* InGaAlP3 (P3m1, trigonal): GFN1-xTB (tight binding) elastic stiffness c44 28.71 GPa, VRH Poisson's ratio 0.299, empirical Vickers hardness estimate 4.994 GPa, polycrystalline longitudinal sound velocity 5.622 km/s, transverse sound velocity vt of the polycrystalline aggregate 3.012 km/s, θD from elastic constants 351.6 K
* Al2NP (P-6m2, hexagonal): LDA V/N 19.1 Å3/atom
* Ge4SnC3 (P3m1, trigonal): PET-OMat-S (machine-learned potential) formation energy from the elements 0.65 eV atom⁻¹
* cubic arsenic trioxide: CHGNet 0.3.0+D3(BJ) (machine-learned potential) (remark: without LO-TO splitting) ω_max(Γ) 575 cm^-1; vs expt.: As2O3 (P21/c): highest zone-centre phonon = 814 cm⁻¹ (Raman)
* TiSnS4 (P3m1, trigonal): PET-OMAD-S+D3(BJ) (machine-learned potential) isotropic shear modulus μ (Hill approximation) 27.31 GPa, polycrystalline Young's modulus (Hill) 69.04 GPa, elastic stiffness c11 142.8 GPa, elastic stiffness c12 37.40 GPa, elastic stiffness c13 18.13 GPa, elastic stiffness c33 56.53 GPa
* Pd3Ge2 (P-6m2, hexagonal): PET-OMat-S (machine-learned potential) (remark: without LO-TO splitting) ω_max(Γ) 266 cm^-1
* tantalum pentoxide (C2/m, monoclinic), -0.5% isotropic strain within the (001) plane: optB88-vdW effective mass of electrons 0.46 m_0
* zirconium disulfide (Pca2_1, orthorhombic), under uniaxial strain of +1.5% in the [100] direction, other dimensions fixed: r²SCAN hole eff. mass (directional harmonic avg.) 0.408 m_0, strain energy per atom 2.675 meV/atom, uniaxial stress (tension positive) 2.793 GPa
* SnPtSe4 (P2/m, monoclinic), lattice fixed to that of TiPtSe4: r²SCAN calculated E_gap 0.15 eV
* titanium dioxide (Fm-3m, cubic), lattice fixed to that of ZrO2: GGA-PBEsol lowest zone-center optical phonon frequency (negative if imaginary) -255.8 cm^-1
* InGaNAs (P3m1, trigonal): PET-MAD-S 1.6 (machine-learned potential) (remark: without LO-TO splitting) ω_max(Γ) 504 cm^-1
* Na4Ag4Se2TeS (I4mm), +1.6% uniaxial strain along [100]: HSE06@PBE calculated E_gap 1.14 eV